Computed values

ZrTeBrI (R3m) by rVV10 => mean atomic volume 33.3 Å³/atom
2H-tantalum disulphide, uniaxial strain ∥ [1-100]: -1.2% by r²SCAN+rVV10 => mean atomic volume 19.3 Å³/atom [measured: unstrained TaS2 (P63/mmc): volume = 19.18 Å³/atom (diffraction)]
SnS2, sheet, +3% biaxial strain in its plane by DFT-LDA => conduction band minimum below the vacuum level 5.56 eV
post-perovskite diiron trioxide by r2SCAN meta-GGA => net spin moment 1.98 Bohr magnetons per atom [measured: Fe2O3 (γ): saturation moment per atom = 0.48 μB (0 K)]
α-perfluoromethane (C2/c), at 0.5 GPa by optB86b-vdW => electron effective mass m* 0.68 m₀
Co3BSn (Pm-3m), +0.75% shear strain between [001] and [110] by LAK => D(E) averaged from about 0.2 eV below to about 0.2 eV above EF 0.745 states/eV per atom, E(ε) − E(0) 0.121 meV atom⁻¹, shear stress component 0.455 GPa
ReTe2Cl12 (P-1) by DFT-LDA => highest spin moment of any atom 1.954 μB
InZn2Ni (P63/mmc), at the lattice parameters of NiZn2Al by PBEsol+DMFT => maximum PM-phase persistent d-shell moment 0.000 μB, maximum instantaneous local moment of a d shell 0.859 μB, quasiparticle mass enhancement 1.058
B2AsBi (R3m), uniaxially strained by +2% along [11-20], zero transverse strain by r2SCAN meta-GGA => average nearest-neighbor distance 2.162 Å, shortest Bi nearest-neighbour distance 2.284 Å, longest Bi bond length in the first coordination shell 2.400 Å
Al2Cr3C2 (Cmmm) by PBEsol+DMFT (remark: not the ground state) => maximum PM-phase persistent d-shell moment 1.972 μB, maximum instantaneous local moment of a d shell 2.651 μB
Sn2Mg3S2Te3 (R3m) by r2SCAN meta-GGA => formation energy per atom -0.79 eV/atom
Zr2Pr2O5S2 (I4/mmm), at 7.5 GPa by DFT (PBEsol) => net spin moment 0.36 Bohr magnetons per atom